NaGdTiO4 (space group Pbcm) was studied in r2SCAN meta-GGA, where its largest atom-resolved magnetic moment equals 6.83 μ_B, its saturation magnetization equals 0.00 T and its energetic preference for ferromagnetism over the lowest-lying alternative ordering equals -3 meV per magnetic atom. orthorhombic AgCdInSe3 (space group #20) was studied in r²SCAN+rVV10, where its magnetization M equals 0.00 Bohr magnetons per atom. Experimentally, ScN (Fm-3m) has a bulk modulus of 221 GPa (powder, synchrotron XRD in a diamond anvil cell to 53.9 GPa). Within r2SCAN meta-GGA, rocksalt scandium mononitride (space group #225) is found to have a bulk elastic modulus of 213 GPa. Within a search for surface states (r²SCAN+rVV10), monoclinic Ag2HgSnSe3S (space group #8) (remark: a learned potential puts a cut that couldn't be used 0.07 J/m² lower; a narrow gap among heavy atoms, without spin-orbit coupling) is found to have a calculated extent of unoccupied surface states into the band gap of 0.00 eV, a calculated energy by which filled surface states extend into the bandgap of 0.09 eV and a calculated energy range of the band gap covered by surface states of 0.09 eV. Within r2SCAN meta-GGA, orthorhombic La3Bi2Te (010) (space group #71) (remark: on (010), next to La) is found to have a H2O dissociated-state energy with the fragments next to each other (r2SCAN meta-GGA) of -0.96 eV. Within r²SCAN+rVV10, rhombohedral Rh3TlPbS2 (10-17) (space group #166) is found to have an E_surf of 1.20 J m-2. trigonal LaMnSbO6 (space group #149) was studied in r²SCAN+U (on a learned potential's structures, which DFT didn't relax again where its forces were small, with any size correction from that potential's own relaxations), where its migration barrier Em for 3D O diffusion by the vacancy mechanism equals 2.48 eV. cubic Co2InGe (space group #225) was studied in r2SCAN meta-GGA, where its rigidity modulus equals 17 GPa and its Young's modulus E equals 50 GPa. A neutral Se vacancy in zinc-blende ZnSe (space group F-43m) was studied in r²SCAN+rVV10, where its vacancy-induced Δμ_tot equals 0.00 μ_B. HgSn7(SCN)8F8 (space group Cm) was studied in evGW0, where its calculated energy gap equals 3.58 eV. Within r2SCAN meta-GGA, Ir2Si (space group Pnma) is found to have a formation energy per atom of -0.49 eV per atom. Within r2SCAN meta-GGA, tetragonal Ag2BeSiO4 (213) (space group #82) is found to have an E_surf of 0.89 J m-2. Within RPBE, cubic Hf3TiC4 (100) (space group #221) is found to have a RPBE ΔE_ads(*N) of -0.17 eV. Within r2SCAN meta-GGA, Bi31RhO32Se16 (space group P4mm) is found to have a density of 9.34 g/cm3, an energy relative to the most stable decomposition products of 38 meV per atom, a cohesion energy of 3.60 eV per atom and a DOS at EF of 0.00 per eV per atom. Within r2SCAN meta-GGA, tetragonal Sc2BC2 (space group #139) is found to have a cell volume per atom of 11.8 Å^3/atom. ilmenite-type zinc metagermanate was studied in r2SCAN meta-GGA, where its density equals 6.26 g/cm3, its energy relative to the most stable decomposition products equals 16 meV per atom and its cohesion energy equals 4.53 eV per atom.